Calculated properties

compound	symmetry	system	functional	remark	result	observed
SrMnS3	P6_3mc	-	LDA	doubtful: it includes the strain energy of another functional's geometry	E_form -1.33 eV per atom	-
Rb2KCrF6	Fm-3m	-	PBEsol	-	density 3.679 g/cc; mean nearest-neighbour distance 2.209 Å; cell length a 8.789 Å; average Cr-site bond length (6 nearest neighbors) 1.909 Å	a = 8.817 Å (diffraction)
ordered In0.25Ga0.75Se	P3m1	-	optB88-vdW	doubtful: it includes the strain energy of another functional's geometry	E_form -0.55 eV per atom	-
Fe6CoPt	P4/mmm	-	SevenNet-l3i5 (machine-learned potential)	-	lowest zone-centre optic mode frequency (negative when imaginary) 60.71 cm⁻¹	-
α-WB	I41/amd	-	PBE	-	density 15.43 g/cc; mean nearest-neighbour distance 2.110 Å; cell length a 3.142 Å; unit-cell parameter c 16.98 Å; average W-site bond length (7 nearest neighbors) 2.358 Å	density 15.2 g/cm³ (298 K), a = 3.115, c = 16.93 Å (α, MoB type)
TiTaCAl	R3m	on the lattice of TiTaCSi	PBE	-	N(E) within ~0.2 eV of EF 0.357 states/eV per atom; average Fermi velocity 3.720 10⁵ m/s	-
Ba2LaAl3O9	P-3m1	-	LDA	-	density 6.297 g/cc; mean nearest-neighbour distance 2.067 Å; cell length a 5.421 Å; unit-cell parameter c 6.615 Å; average Al-site bond length (6 nearest neighbors) 1.915 Å	-
SrCo2O3	Cmmm	no spin	PW91+U	doubtful: it includes the strain energy of another functional's geometry	energy difference ΔE relative to the calculation started from ferromagnetic (FM) order 406.9 meV per Co atom	-